{"formula": "NbHf₅CN₅", "sg": "P3m1", "case": "under an applied pressure of 8 GPa", "xc": "LDA", "DOS within ~0.4 eV of E_F [states/eV per atom]": 0.291}
{"formula": "Li2AuSn", "sg": "F-43m", "xc": "PET-OMat-S (machine-learned potential)", "E_f [eV per atom]": -0.55}
{"formula": "PbZnPAs", "sg": "P3m1", "xc": "MACE-MPA-0 (machine-learned potential)", "second-order elastic constant C44 [GPa]": 6.45}
{"formula": "PtPdNi2Si4", "sg": "Pm", "xc": "MACE-MPA-0 (machine-learned potential)", "atomic volume [Å³/atom]": 13.6}
{"formula": "AlBNP", "sg": "P6̄m2", "xc": "PET-MAD-S 1.6+D3(BJ) (machine-learned potential)", "incompressibility [GPa]": 80}
{"formula": "B2 ScMg", "sg": "Pm-3m", "xc": "LDA", "DOS within ~0.2 eV of E_F [states/eV per atom]": 1.300, "mean Fermi velocity ⟨v_F⟩ [10⁵ m/s]": 3.034}
{"formula": "delta-SnAu", "case": "under an applied pressure of 4 GPa", "xc": "PBEsol", "bulk resistivity × MFP, basal plane [10⁻¹⁶ Ω m²]": 10.11, "ρ_0λ along c [10⁻¹⁶ Ω m²]": 11.66}
{"formula": "BiInCs₂F₆", "sg": "Fm3̄m", "xc": "LDA", "remark": "without LO-TO splitting", "top zone-centre optical mode [cm⁻¹]": 428}
{"formula": "GeSi3", "sg": "R3m", "xc": "r2SCAN", "lowest optical phonon frequency at Γ (imaginary shown as negative) [cm⁻¹]": 100.8}
{"formula": "Na₆PBi", "sg": "P6̄m2", "case": "ε_biax = +0.75% in the (0001) plane", "xc": "PET-OMAD-S (machine-learned potential)", "atomic volume [Å³/atom]": 27.3}
{"formula": "YScGaN3", "sg": "Cm", "case": "on the lattice of YScInN3", "xc": "PBEsol", "mean nearest-neighbour distance [Å]": 2.156, "average distance from the Ga site to its 6 nearest neighbors [Å]": 2.322}
{"formula": "TaFeS₂Te₂", "sg": "P6̄m2", "xc": "rev-vdW-DF2", "net spin moment [μB per atom]": 0.24}
{"formula": "ordered Mg₀.₅Zn₀.₅O", "sg": "C2", "xc": "r2SCAN+D3(BJ)", "remark": "doubtful: it includes the strain energy of another functional's geometry", "E_f [eV per atom]": -2.30}
{"formula": "GeSc2SeTe3", "sg": "Imm2", "case": "+3% uniaxial strain along [010]", "xc": "LDA", "longest Ge bond length in the first coordination shell [Å]": 3.027, "⟨ε_⊥⟩ [%]": -0.294}
{"formula": "WO3", "sg": "P4/nmm", "xc": "BLYP", "calculated direct band gap [eV]": 0.444, "expt.": "WO3 (P21/c): smallest direct gap = 3.5 eV (direct optical gap, photoelectrochemical)"}
{"formula": "NiCo₂RuSi₈", "sg": "C2/m", "case": "(010) biaxial strain, ε_∥ = +1%, ε_⊥ = 0", "xc": "revPBE", "E_strain [meV atom⁻¹]": 3.251, "mean in-plane stress (negative in compression) [GPa]": 3.288}
{"formula": "ordered TiS₁.₅Se₀.₅", "sg": "P3m1", "xc": "LDA", "incompressibility [GPa]": 50}
{"formula": "ordered Ta₀.₅Nb₀.₅N", "sg": "Cm", "xc": "LDA", "shortest Nb–neighbor distance in the first coordination shell [Å]": 2.035, "longest Nb bond length in the first coordination shell [Å]": 2.151}
{"formula": "SiGeP₂O", "sg": "P2₁", "xc": "rSCAN", "remark": "doubtful: it includes the strain energy of another functional's geometry", "E_f [eV per atom]": -0.65}
{"formula": "Ge₂HfZrO₆", "sg": "P4/mmm", "xc": "MACE-MPA-0 (machine-learned potential)", "remark": "without LO-TO splitting", "top zone-centre optical mode [cm⁻¹]": 796}
{"formula": "ZnSnO₂", "sg": "P4mm", "xc": "PBE+D3(BJ)", "remark": "doubtful", "harmonic mean of the directional hole effective masses [mₑ]": 1.089}
{"formula": "rutile titanium dioxide", "case": "ε_biax = +1.2% in the (110) plane", "xc": "GFN1-xTB (tight binding)", "harmonic mean of the directional hole effective masses [mₑ]": 0.836, "E_strain [meV atom⁻¹]": 2.910, "mean in-plane stress (negative in compression) [GPa]": 4.102, "expt.": "unstrained TiO2 (anatase, I41/amd): hole mass = 0.8 m_e (298 K)"}
{"formula": "GeS", "case": "sheet, +2.4% biaxial strain in its plane", "xc": "WC", "ionization potential [eV]": 5.06}
{"formula": "BaMoS4", "sg": "I41/a", "case": "-3% uniaxial strain along [001], other dimensions held", "xc": "r2SCAN", "effective mass of electrons [mₑ]": 1.24}
{"formula": "C", "sg": "Ia-3", "xc": "WC", "atomic volume [Å³/atom]": 5.5, "expt.": "C (Fd-3m): volume = 5.67 Å³/atom (323 K, diffraction)"}
{"formula": "SnPBr", "sg": "P3m1", "case": "at 0.5 GPa", "xc": "r2SCAN+rVV10", "remark": "without LO-TO splitting", "top zone-centre optical mode [cm⁻¹]": 319}
{"formula": "GeSiC2", "sg": "R3m", "case": "at 1.5 GPa", "xc": "PBE+D3(BJ)", "atomic volume [Å³/atom]": 11.8}
{"formula": "LiIn3As2Se2", "sg": "P-4m2", "xc": "PBEsol", "effective mass of electrons [mₑ]": 0.04}
{"formula": "TiMnSrSe₄", "sg": "Imma", "xc": "PBEsol", "a [Å]": 7.697, "b [Å]": 7.909, "length of lattice vector c [Å]": 11.51, "density [g cm⁻³]": 4.801, "mean nearest-neighbour distance [Å]": 2.556, "shortest Ti–neighbor distance in the first coordination shell [Å]": 2.528}
{"formula": "FeSi-type RuSi", "sg": "P213", "xc": "r2SCAN", "lowest optical phonon frequency at Γ (imaginary shown as negative) [cm⁻¹]": 164.8}
{"formula": "Ba2LaNbO6", "sg": "C2/m", "case": "-1.2% biaxial strain in the (001) plane", "xc": "PBEsol", "a [Å]": 10.31, "b [Å]": 5.967, "length of lattice vector c [Å]": 6.154, "density [g cm⁻³]": 6.399, "mean nearest-neighbour distance [Å]": 2.169, "shortest Ba–neighbor distance in the first coordination shell [Å]": 2.677}
{"formula": "CdCl2-type cadmium bromide", "xc": "PBE+D3(BJ)", "density [g cm⁻³]": 5.187, "mean nearest-neighbour distance [Å]": 2.798, "a [Å]": 4.001, "length of lattice vector c [Å]": 18.86, "average distance from the Br site to its 3 nearest neighbors [Å]": 2.798, "expt.": "density = 5.19 g/cm³ (298 K), a = 3.95 Å"}